Simulation summary

211 MAX phase AlHf$_{2}$C(10-10) surface, 14.0 Å film | HSE06 | calculated E$_{g}$ 0.00 eV
hexagonal NiPt$_{3}$ [P-6m2, hexagonal], neutral point defect Va$_\text{Ni}$, 36-atom cell, Pt-rich | MACE-MPA-0 (machine-learned potential) | E$_{f}$ 1.10 eV
TiV2Ru [F-43m] | vdW-DF-cx | DOS within ~0.2 eV of E$_{F}$ 1.163 states/eV per atom | average electron speed at the Fermi level 3.746 10⁵ m/s
Ca1 Ir2 Sc1 Ta1 [#119] | r2SCAN | cell length a 4.368 Å | c-axis length 10.96 Å | density 10.33 g cm⁻³ | nearest-neighbor distance averaged over all atoms 2.753 Å | minimum atomic pair distance r$_{min}$ 2.588 Å
tetragonal Al$_{2}$Ti [I4$_{1}$/amd, tetragonal] | AM05 | DOS within ~0.4 eV of E$_{F}$ 0.463 states/eV per atom
tetragonal Cu$_{4}$PtRh(110) surface [P4/mmm, tetragonal], 7.7 Å film | LDA (VWN) (remark: doubtful: it includes the strain energy of another functional's geometry) | E$_{surf}$ 2.28 J/m^2
orthorhombic Zr$_{2}$MgN$_{3}$(001) surface [Pnma, orthorhombic], 9.5 Å film | HSEsol (remark: doubtful: it includes the strain energy of another functional's geometry) | E$_{surf}$ 2.67 J/m^2
monoclinic TaZr$_{3}$Se$_{7}$Te [Cm, monoclinic], neutral point defect Te$_\text{i}$, 36-atom cell, from the pure elements | HSE06+D3(BJ) (remark: doubtful: it includes the strain energy of another functional's geometry) | E$_{f}$ 1.89 eV
monoclinic ZnCd$_{7}$Se$_{5}$Te$_{3}$ [Pm, monoclinic] | HSE06 | calculated largest energy gap near the Fermi level 1.315 eV | calculated highest occupied to lowest unoccupied eigenvalue gap 1.315 eV
orthorhombic IrRuY$_{8}$Se$_{6}$ [Immm, orthorhombic] | PET-MAD-S 1.6 (machine-learned potential) | volume per atom 24.6 A^3/atom
hexagonal Ta$_{5}$Si$_{3}$N [P6$_{3}$/mcm, hexagonal], neutral point defect Va$_\text{Ta}$ (8-fold site), 36-atom cell, from the pure elements | r2SCAN+SOC (remark: doubtful: it includes the strain energy of another functional's geometry) | E$_{f}$ 1.40 eV
Nb5Co4Ru2Pt [Imm2] | r2SCAN | volume per atom 14.4 A^3/atom
hexagonal Ni$_{6}$VGe$_{6}$ [P6/mmm, hexagonal] | r2SCAN | volume per atom 12.9 A^3/atom
tetragonal VFr$_{2}$OF$_{5}$(100) surface [I4mm, tetragonal], 9.5 Å film | HISS+SOC | calculated E$_{g}$ 5.40 eV
tetragonal NiMoTi$_{2}$ [P4/mmm, tetragonal] | LDA | DOS within ~0.2 eV of E$_{F}$ 0.945 states/eV per atom
CoRh, (110)-oriented slab, about 9 Å thick ({100} on the underlying cubic axes), with Al for the outermost Co | HISS (remark: doubtful) | work function 4.92 eV
Ba4FeCuO4F4 [Cmmm] | N12 (remark: doubtful: it includes the strain energy of another functional's geometry) | E$_{form}$ -2.64 eV/atom
tetragonal AuY$_{5}$Te$_{4}$(001) surface [I4/m, tetragonal], 6.1 Å film | rMS-RPBEl | calculated E$_{g}$ 0.00 eV
orthorhombic TaGaBa$_{4}$O$_{8}$ [Cmmm, orthorhombic], point defect Rb$_\text{Ba}$ (site 1 of 2), 25% Rb | BEEF-vdW | net spin magnetisation per cell 1 μB | maximum local spin moment 0.275 μB
ZrPdTe4 [P-3m1], Mo substituting for Zr, 1 in 4 | r2SCAN+rVV10 | cell length a 4.004 Å | c-axis length 12.00 Å | mean dopant-site bond length (CN = 6) 2.841 Å | relative change in mean atomic volume -1.229 %
rhombohedral nickel oxide [R-3m, rhombohedral] | optB88-vdW+U | maximum local spin moment 1.725 μB; vs measured: ordered moment = 1.94 μB (for Ni, 2 K, neutron powder diffraction)
trigonal PbCoRuO$_{6}$ [P312, trigonal] | HSE06 | calculated E$_{g}$ 0.00 eV
cubic GaCo$_{6}$MgC$_{2}$ [Fm-3m, cubic] | HSE12s | DOS within ~0.4 eV of E$_{F}$ 0.284 states/eV per atom | spin polarisation near the Fermi level -29.28 % | maximum local spin moment 1.776 μB
Zr2TiGa2 [P4/mbm], (101) surface, 11.6 Å film | PBEsol | calculated E$_{g}$ 0.00 eV